| formula | space group | theory | remark | result | experiment |
|---|---|---|---|---|---|
| Rb2AgFeCl6 | C2/m | r2SCAN+rVV10 | - | formation energy -1.59 eV atom⁻¹ | - |
| UFe2Si2 | I4/mmm | DFT (PBE) | - | formation energy -0.53 eV atom⁻¹ | - |
| NaHf2N3 | Cmc21 | DFT (r2SCAN) | - | calculated band-gap energy 3.04 eV | - |
| Si2BON3 | Pmn21 | DFT (r2SCAN) | - | calculated band-gap energy 5.02 eV | - |
| NdRh6PbB2 | Fm-3m | DFT (r2SCAN) | - | mass per unit volume 11.14 g/cm³; ΔE vs. competing phases 52 meV atom⁻¹; DOS at the Fermi level 0.70 per eV per atom | - |
| Cs2TaNF4 | P4mm | r2SCAN+rVV10 | - | mass per unit volume 5.04 g/cm³; ΔE vs. competing phases 89 meV atom⁻¹; E_coh 5.09 eV atom⁻¹ | - |
| Li6Ti2B6F5 | R-3m | DFT (PBE) | - | modulus of rigidity (G) 72 GPa; tensile modulus 175 GPa | - |
| Sc5As3P | P4/nmm | DFT (r2SCAN) | the magnetic order is undecided | total magnetic moment per atom 0.05 μ_B/atom | - |
| K2PtTe2 | Immm | rev-vdW-DF2 | - | total magnetic moment per atom 0.00 μ_B/atom | - |
| LiFePdF6 | P42nm | DFT (r2SCAN) | - | formation energy -2.34 eV atom⁻¹ | - |
| Cs2AgCuF5 | I4mm | DFT (r2SCAN) | - | calculated E_g^dir 1.53 eV | - |
| As4S | C2/c | DFT (r2SCAN) | - | calculated band-gap energy 0.13 eV | - |
| Th2Ru3Os2B4 | Fmmm | DFT (r2SCAN) | - | formation energy -0.54 eV atom⁻¹ | - |
| ZnBeSe2 | P63mc | DFT (r2SCAN) | - | mass per unit volume 4.83 g/cm³; ΔE vs. competing phases 47 meV atom⁻¹; E_coh 3.43 eV atom⁻¹ | - |
| LaFe3Al | P4/nmm | DFT (PBE) | - | maximum magnetic moment on an individual atom 2.22 μB; volume magnetization μ_0M 0.00 T; magnitude of the spin polarisation of the Fermi-level density of states 0.0 %; energy gain of the FM state over the most stable alternative spin configuration -7 meV per magnetic atom | - |
| Rb2ZrSe3 | Cmc21 | DFT (PBE) | - | formation energy -1.37 eV atom⁻¹ | - |
| LuSc3O6 | R3 | DFT (r2SCAN) | - | B_0 181 GPa | - |
| RaSiN2 | Cmce | DFT (r2SCAN) | - | total magnetic moment per atom 0.00 μ_B/atom | - |
| BaZnOS | Cmcm | HSEsol | - | calculated band-gap energy 3.23 eV | band gap 3.9 eV (powder, diffuse reflectance) |
| BaRh6Sb4 | P-6m2 | DFT (r2SCAN) | - | atomic volume 18.9 Å3/atom | - |
| Ag2MnSnS4 | Pmn21 | DFT (r2SCAN) | - | current spin polarization along the optimal direction 0.0 %; largest altermagnetic splitting between spin-up and spin-down bands 0.00 eV; average AM spin splitting 0.000 eV; energy of the lowest non-altermagnetic order relative to the lowest altermagnetic order -4.5 meV per magnetic atom | - |
| K2Co(SeO3)2 | C2/m | r2SCAN+U | - | formation energy -1.34 eV atom⁻¹ | - |
| Cu2GaAlTe4 | I-4 | hybrid DFT (HSE06) | - | calculated band-gap energy 1.59 eV | Cu2GaAlTe4 (alloy, I-42d): band gap 1.65 eV (film, optical absorption) |
| Mg3Cd2O5 | C2/m | r2SCANh | - | atomic volume 10.9 Å3/atom | - |
| Ra2P2PoS5 | P-1 | r2SCAN+rVV10 | - | total magnetic moment per atom 0.00 μ_B/atom | - |
| LaPt4Cd | F-43m | DFT (r2SCAN) | - | total magnetic moment per atom 0.00 μ_B/atom | - |
| Sc2ThS4 | P2/m | DFT (r2SCAN) | - | formation energy -2.18 eV atom⁻¹ | - |
| Cs2MnVF6 | Fm-3m | r2SCAN+U | the magnetic order is undecided | maximum magnetic moment on an individual atom 4.31 μB; volume magnetization μ_0M 0.15 T; energy gain of the FM state over the most stable alternative spin configuration 0.0 meV per magnetic atom | - |
| Li4Sc2MgB2 | P-6m2 | DFT (r2SCAN) | - | mass per unit volume 1.66 g/cm³; ΔE vs. competing phases 49 meV atom⁻¹; E_coh 3.43 eV atom⁻¹; DOS at the Fermi level 0.59 per eV per atom | - |
| ScNi2Si2 | I4/mmm | DFT (r2SCAN) | - | mass per unit volume 5.29 g/cm³; ΔE vs. competing phases -48 meV atom⁻¹; E_coh 5.34 eV atom⁻¹; DOS at the Fermi level 0.68 per eV per atom | - |
| Mg2Be2TiN4 | R-3m | DFT (r2SCAN) | - | atomic volume 8.6 Å3/atom | - |
| double perovskite Sr2LuNbO6 | - | G0W0@r2SCAN | - | minimum direct G0W0 band gap (r2SCAN starting point) 5.40 eV; lowest direct bandgap relative to the fundamental bandgap (one-shot GW from r2SCAN) 0.09 eV | - |